{"formula": "Zr₃Te₂Se", "sg": "R32", "xc": "HISS", "compression modulus [GPa]": 116}
{"formula": "ZrWPtS₆", "sg": "P3m1", "xc": "rVV10", "compression modulus [GPa]": 47}
{"formula": "VPd", "sg": "P4/mmm", "xc": "HISS+SOC", "compression modulus [GPa]": 197}
{"formula": "VCu₃", "sg": "Pm-3m", "xc": "HISS", "compression modulus [GPa]": 102}
{"formula": "NaAgS", "sg": "P-6m2", "xc": "MACE-MPA-0 (machine-learned potential)", "compression modulus [GPa]": 36}
{"formula": "Ba₂Pt₂SnSbGe₄", "sg": "Amm2", "xc": "GGA-PBEsol", "compression modulus [GPa]": 82}
{"formula": "Cu2TlAlS4", "sg": "I-42m", "xc": "PET-OMAD-S (machine-learned potential)", "compression modulus [GPa]": 74}
{"formula": "Ga₂Al₂N₃P", "sg": "Cmm2", "xc": "PET-OMat-S (machine-learned potential)", "compression modulus [GPa]": 136}
{"formula": "SrAuCuGe₂", "sg": "I-4m2", "xc": "PET-OMAD-S (machine-learned potential)", "compression modulus [GPa]": 76}
{"formula": "TaNb₂N", "sg": "C2/m", "xc": "GGA-PBEsol", "compression modulus [GPa]": 238}
{"formula": "TiCu2Si", "sg": "F-43m", "xc": "GGA-PBEsol", "compression modulus [GPa]": 154}
{"formula": "Ge₃C", "sg": "R3m", "xc": "GFN1-xTB (tight binding)", "compression modulus [GPa]": 93}
{"formula": "cadmium selenide", "sg": "P4₂/mnm", "xc": "GGA-PBEsol", "compression modulus [GPa]": 48, "observed": "CdSe (P63mc): bulk modulus 55 GPa"}
{"formula": "YSc3P4", "sg": "Pm-3m", "xc": "r²SCAN", "compression modulus [GPa]": 98}
{"formula": "Na6B2AsP3", "sg": "R3", "xc": "GGA-PBEsol", "compression modulus [GPa]": 26}
{"formula": "strontium zinc oxide", "sg": "Cmcm", "xc": "rigid-ion Morse (force field)", "remark": "doubtful: the cell is unstable against strain in DFT", "compression modulus [GPa]": 97}
{"formula": "Fe4AlGe3", "sg": "Im-3m", "xc": "HSE", "compression modulus [GPa]": 229}
{"formula": "VNbCN", "sg": "P4/nmm", "xc": "GGA-PBEsol", "compression modulus [GPa]": 307}
{"formula": "HfZrSe2Te2", "sg": "P2/m", "xc": "rVV10", "compression modulus [GPa]": 31}
{"formula": "LaPtSb", "sg": "P63/mmc", "xc": "GGA-PBEsol", "compression modulus [GPa]": 98}
{"formula": "ScZrIn", "sg": "P6₃/mmc", "xc": "HSE", "compression modulus [GPa]": 88}
{"formula": "TiAg₂Sb", "sg": "P4/mmm", "xc": "HSE", "compression modulus [GPa]": 103}
{"formula": "ordered Hg₀.₂₅Zn₀.₇₅Se", "sg": "P3m1", "xc": "GGA-PBEsol", "compression modulus [GPa]": 60}
{"formula": "CaInN", "sg": "P4/nmm", "xc": "PET-MAD-S 1.6 (machine-learned potential)", "compression modulus [GPa]": 74}
{"formula": "Ba₂Zn₄AlGaCd₂", "sg": "Amm2", "xc": "GGA-PBEsol", "compression modulus [GPa]": 50}
{"formula": "metallic lead", "sg": "Fm-3m", "xc": "GGA-PBEsol", "compression modulus [GPa]": 48, "observed": "bulk modulus 45.8 GPa"}
{"formula": "LaAgBi₂", "sg": "P4/nmm", "xc": "GGA-PBEsol", "compression modulus [GPa]": 63}
{"formula": "TiAuGa", "sg": "F-43m", "xc": "MACE-MPA-0 (machine-learned potential)", "compression modulus [GPa]": 105}
{"formula": "Nb₃Mo", "sg": "Fm-3m", "xc": "SOGGA", "compression modulus [GPa]": 210, "observed": "Nb0.75Mo0.25 (alloy, Im-3m): bulk modulus 188.8 GPa (298 K, ultrasonic pulse superposition)"}
{"formula": "TaW2Nb", "sg": "Pm", "xc": "PET-OMAD-S (machine-learned potential)", "compression modulus [GPa]": 223}
{"formula": "V₂MoCu", "sg": "Fm-3m", "xc": "GGA-PBEsol", "compression modulus [GPa]": 211}
{"formula": "Ba2CN2O", "sg": "R-3m", "xc": "GGA-PBEsol", "compression modulus [GPa]": 63}